According to DFT (r2SCAN), trigonal MoAlK₆O₄F₇ [P3m1] has a V/N of 17.4 Å³/atom. At the DFT-PBE level, cubic AlMnNi₂ [Fm-3m] shows an E_f of -0.39 eV atom⁻¹. Experimentally, AlMnNi2 (alloy, Pm-3m) has a formation enthalpy of -128 kJ/mol (high-temperature direct reaction calorimetry). According to hybrid DFT (HSE06), hexagonal LiF [P6₃/mmc] has a calculated band gap of 11.53 eV. In experiments on LiF (Fm-3m), the band gap is 14.2 eV (bulk). At the DFT-PBE level, tetragonal ZnNiMn [P4mm] shows a magnetic moment of 0.00 μ_B/atom. At the DFT (r2SCAN) level, rhombohedral ZnYPO [R-3m] shows a magnetic moment of 0.00 μ_B/atom. At the DFT (r2SCAN) level, tetragonal CoRbO₂ [I-42d] shows a largest local moment of 2.54 μB, a μ_0M_s of 0.00 T and an energy gain of the FM state over the most stable alternative spin configuration of -287 meV per magnetic atom. According to DFT (r2SCAN), tetragonal SnCo₃CuSe₅ [P-4m2] has a magnetic moment of 0.00 μ_B/atom. At the r2SCAN+U+rVV10 level, Cs2MnCl5 [P4/mmm] shows a largest local moment of 3.77 μB, a μ_0M_s of 0.00 T and an energy gain of the FM state over the most stable alternative spin configuration of -47 meV per magnetic atom.